DFT results

Co (cobalt metal) [Fm-3m, cubic] / PBEsol / C12: 196.0 GPa / C44: 160.3 GPa / largest atomic spin magnetic moment: 1.607 μB / Poisson's ratio (Voigt–Reuss–Hill average): 0.298 / longitudinal sound velocity v_l (polycrystalline): 6.445 km s⁻¹ / transverse sound velocity v_t of the polycrystalline aggregate: 3.459 km s⁻¹; vs experimental value: C12 = 160 GPa (298 K), C44 = 92 GPa (298 K), Poisson's ratio = 0.337 (β (fcc), 298 K); Co (P63/mmc): longitudinal speed of sound = 5.88 km/s (293 K), transverse speed of sound = 3000 m/s; Co (cubic close-packed (fcc), nanocrystalline, Fm-3m): ordered moment = 1.8 μB (film, 21.6 nm, for Co, 300 K, SQUID magnetometry)
Cu3Au-type Ni3Pt / PBE / C12: 164.9 GPa / C44: 121.7 GPa / largest atomic spin magnetic moment: 0.719 μB / direction-averaged Drude plasma frequency: 6.399 eV / orientation-averaged ρλ product: 4.984 10⁻¹⁶ Ω m² / Poisson's ratio (Voigt–Reuss–Hill average): 0.306